Task: estimate the r²SCAN+rVV10 result for TlI5 (Immm).
Answer: mean atomic volume 44 Å^3/atom

Q: What does r²SCAN+rVV10 give for CsIrAs (P4/nmm, tetragonal)?
A: The mean atomic volume is 33 Å^3/atom.

Q: What does r2SCAN meta-GGA give for protoenstatite (MgSiO3)?
A: The mean atomic volume is 11 Å^3/atom.
Measurements on MgSiO3 (Pbcn) find a volume of 11.19 Å³/atom (diffraction).

Q: What does DFT (PBEsol) give for Zr3ReIn2 (P4/mmm, tetragonal)?
A: The mean atomic volume is 20 Å^3/atom.

Q: What does r2SCAN meta-GGA give for Rh3Pb7 (Im-3m, cubic)?
A: The mean atomic volume is 24 Å^3/atom.

Task: estimate the r²SCAN+rVV10 result for NaH3S2 (C2/m, monoclinic).
Answer: mean atomic volume 21 Å^3/atom

Q: What does r²SCAN+rVV10 give for SiClF2 (P-1, triclinic)?
A: The mean atomic volume is 19 Å^3/atom.

Q: What does r²SCAN+D4 give for Hg(SCN)2 (C2/m, monoclinic)?
A: The mean atomic volume is 20 Å^3/atom.
As measured, it has a volume of 20.12 Å³/atom (diffraction).

Q: What does r2SCAN meta-GGA give for Zr2Ge2SbTe (P4mm)?
A: The mean atomic volume is 21 Å^3/atom.

Task: estimate the r2SCAN meta-GGA result for Ag2TlSb (P-6m2, hexagonal).
Answer: mean atomic volume 24 Å^3/atom

Task: estimate the r2SCAN meta-GGA result for CdTlPbSb (P4/nmm, tetragonal).
Answer: mean atomic volume 30 Å^3/atom

Q: What does DFT (PBEsol) give for Th3C2As (P-3m1, trigonal)?
A: The mean atomic volume is 21 Å^3/atom.

Q: What does HSE06 hybrid DFT give for Li2MgH4 (Fd-3m)?
A: The mean atomic volume is 9 Å^3/atom.

Task: estimate the r²SCAN+rVV10 result for NH4F (P63mc, hexagonal).
Answer: mean atomic volume 10 Å^3/atom
Experiment gives NH4F (P63mc) a volume of 10.17 Å³/atom (diffraction).

Q: What does r²SCAN+rVV10 give for CsNbCl6 (R-3, rhombohedral)?
A: The mean atomic volume is 28 Å^3/atom.

Q: What does r²SCAN+rVV10 give for Au3ScCl6 (P312, trigonal)?
A: The mean atomic volume is 24 Å^3/atom.

Q: What does r²SCAN+rVV10 give for YbNi (Pm-3m, cubic)?
A: The mean atomic volume is 18 Å^3/atom.

Q: What does r2SCAN meta-GGA give for Ca2AuSb (Fm-3m, cubic)?
A: The mean atomic volume is 26 Å^3/atom.

Q: What does r2SCAN meta-GGA give for Li2Cd3B2S7 (P1, triclinic)?
A: The mean atomic volume is 21 Å^3/atom.

Task: estimate the r2SCAN meta-GGA result for LiCu4In (F-43m, cubic).
Answer: mean atomic volume 14 Å^3/atom

Q: What does r2SCAN meta-GGA give for SrPt3P (I4mm, tetragonal)?
A: The mean atomic volume is 18 Å^3/atom.

Q: What does r²SCAN+rVV10 give for NaLi2NbSe4 (C2)?
A: The mean atomic volume is 22 Å^3/atom.

Q: What does r2SCAN meta-GGA give for Pd2BeSi (Fm-3m, cubic)?
A: The mean atomic volume is 12 Å^3/atom.

Task: estimate the r2SCAN meta-GGA result for Mg2HgAl (P4/mmm).
Answer: mean atomic volume 20 Å^3/atom